Calculated properties

ordered Mg0.8Zn0.2O(100) surface in No. 12, film 17.2 angstroms in thickness / r2SCAN / γ_surf: 3.35 J/m^2
indium monosulfide, freestanding sheet / r2SCAN / electron affinity χ: 4.21 eV
cesium iodate in No. 160, N_O defect, 1 of 27 replaced / LDA / total magnetic moment per cell: 1 Bohr magnetons / largest local magnetic moment (spin contribution): 0.753 Bohr magnetons
rock-salt TiN in Fm-3m, (001) surface, 6.4 Å film / PBE / electron work function: 2.93 eV; vs lab value: TiN (Fm-3m): work function = 4.5 eV
Sc3GaB5Al3N12 in No. 157 / MACE-MPA-0 (machine-learned potential) / highest Γ-point phonon frequency of the simulation cell: 993.7 1/cm
RbKPt4Se6 in R3m, Ir substituting for Pt (6-fold site), 1 in 8 / PBE (remark: doubtful: the moment doesn't fit the electron count, so bands are partly filled on this k-mesh) / total magnetic moment per cell: 0.783 Bohr magnetons / largest local magnetic moment (spin contribution): 0.223 Bohr magnetons
cadmium sulfide, (110) slab, thickness of about 10 Å, with substitution of the outermost S by O / HSE06@PBE / calculated band-gap energy: 1.64 eV
Al4GaIn5As2Sb8 in No. 5 / r2SCAN / ΔH_f: -0.27 eV per atom
CdZnS2 in R3m / PBEsol / unit cell dimension a: 3.941 Å / unit-cell parameter c: 19.56 Å
cubic SrTiO3 in Pm-3m / LDA+U / mean atomic volume: 11.6 Å3/atom; vs lab value: volume = 11.91 Å³/atom (diffraction)
SnHfS2Se2 in No. 5, Sb_Sn defect, 1 of 5 replaced / PBE / unit cell dimension a: 8.702 Å / unit cell dimension b: 10.53 Å / unit-cell parameter c: 6.084 Å / doped-site bond distance d_avg, averaged over the 4 nearest neighbours: 2.570 Å / volumetric strain based on volume per atom: 0.979 %
Mo6W(110) surface in No. 12, film 8.7 angstroms in thickness / PBE / γ_surf: 3.05 J/m^2